{"formula": "Sr₂MnSnO₆", "sg": "I4/m, #87", "xc": "PBEsol", "remark": "without LO-TO splitting", "highest phonon wavenumber at q = 0 (without LO–TO splitting) [1/cm]": 757}
{"formula": "Al₂BP₃", "sg": "Imm2, #44", "xc": "HSE06", "calculated band gap Eg [eV]": 1.6}
{"formula": "chalcopyrite ZnSnAs₂", "sg": "I4̄2d, #122", "case": "ε_biax = +1% in the (001) plane", "xc": "PBEsol", "lowest optical phonon frequency at Γ (imaginary shown as negative) [1/cm]": 59.88}
{"formula": "α-SnSe", "case": "+0.8% uniaxial deformation along [100]", "xc": "evGW@r²SCAN", "calculated band gap Eg [eV]": 1.0, "measured": "unstrained SnSe (orthorhombic GeS type, Pnma): band gap 0.9 eV"}
{"formula": "Lu₂AlSn₃O₆", "sg": "C2/m, #12", "xc": "MS-PBEl", "electronic density of states near the Fermi level (within about 0.4 eV) [states/eV per atom]": 0.124}
{"formula": "HfMnCoGe", "sg": "F-43m", "xc": "PBEsol", "isotropic aggregate VP [km s⁻¹]": 5.386, "polycrystalline shear wave velocity [km s⁻¹]": 2.887, "θD^el [K]": 407.8}
{"formula": "Cd₂Be₃STe₄", "sg": "R3m, #160", "xc": "r2SCAN", "formation energy per atom [eV/atom]": -0.5}
{"formula": "Y₂Se₃", "sg": "R3̄m, #166", "xc": "r²SCAN+rVV10", "atomic volume [Å³ per atom]": 28}